Calculations on a slab cut parallel to the (110) plane of Ni₂CuSb (about 10 Å thick, with zinc in place of the outermost copper) with HSE06 hybrid DFT yield a vacuum work function of 4.6 eV.
With r2SCAN meta-GGA, we obtain for HfZn₃Al₂Ga [C2/m] an incompressibility of 88 GPa.
In the lab, PtGe (Pnma) shows a volume of 16.08 Å³/atom (diffraction). Calculations on MnP-type PtGe [Pnma] with DFT (PBEsol) yield a volume of 16 Å^3/atom.
With DFT (PBEsol), we obtain for cadmium incorporated on the lanthanum sublattice (CdLa) in double perovskite MgLa₂GeO₆ (site fraction 1/6) (remark: doubtful: the moment doesn't fit the electron count, so bands are partly filled on this k-mesh) a net spin magnetic moment per cell of 0.615 Bohr magnetons and a maximum atom-resolved spin moment of 0.050 Bohr magnetons.
With HSE06 hybrid DFT, we obtain for the (010) Cu₂CdGeSSe₃ surface [Cm] (12.0-Å-thick slab) an ionization potential of 6.0 eV.
Calculations on the (0001) Mg₄Zn₃ surface [P6₃/m] (11.5-Å-thick slab) with r²SCAN+D3(BJ)-ATM yield a mean density of states in a window of roughly ±0.2 eV centred on EF of 0.382 states/eV per atom.
Calculations on ordered Mg₀.₅Zn₀.₅GaAlO₄ [Imm2] with DFT (PBEsol) yield an εs of 10.
Calculations on a free-standing 2D crystal of TeO₃ [C2/m] (3-layer-thick film) with HSE06+D3 yield an electron affinity (EA) of 6.2 eV.
Calculations on chlorine incorporated on the selenium sublattice (ClSe) (site 1 of 2) in CuSe₂Br [P2₁/c] (site fraction 1/16) with r²SCAN+D3(BJ) yield an a of 7.784 angstrom, a unit-cell edge length b of 4.843 angstrom, a length of lattice vector c of 11.85 angstrom, a mean dopant–neighbour distance over the 3 closest atoms of 2.634 angstrom and an atomic volume change ΔΩ/Ω0 of 0.004 %.
With r²SCAN+SOC, we obtain for nitrogen incorporated on the carbon sublattice (NC) in Ti₄AuZnC₂ [P6̄m2] (site fraction 1/8) (remark: doubtful: it includes the strain energy of another functional's geometry) a ΔE_sub of -2.1 eV.
With DFT (PBEsol), we obtain for CaTi2O5 [P-1] (remark: doubtful) a CBM effective mass of 1.32 m_0.
With DFT (PBEsol), we obtain for Al₂Se₂Te [I4₁md] an incompressibility of 24 GPa.
Calculations on molybdenum incorporated on the zirconium sublattice (MoZr) (next to 3 C and 3 N) in Zr₂TiCN₂ [P3m1] (12.5% Mo doping) with MGGAC yield a mean density of states in a window of roughly ±0.4 eV centred on EF of 0.306 states/eV per atom.
Calculations on AlTiTaO6 [P42nm] with HSE06 hybrid DFT yield an a of 4.569 angstrom, a length of lattice vector c of 8.854 angstrom, a density ρ of 6.322 g/cm³, a nearest-neighbor distance averaged over all atoms of 1.924 angstrom and a shortest interatomic distance d_min of 1.900 angstrom.
Calculations on the (101̄0) CoAuSn₆ surface [R3̄] (9.1-Å-thick slab) with DFT (PBEsol) yield a nearest-neighbor distance averaged over all atoms of 2.580 angstrom, a slab thickness between the outermost nuclei of 8.947 angstrom and a shortest interatomic distance d_min of 2.497 angstrom.
With r2SCAN meta-GGA, we obtain for a (010) film of Fe2Zr3Si4 (about 8 Å thick (on the ordered crystal's own axes), with Mn for the outermost Fe) a total magnetic moment per atom of 0.6 μB/atom.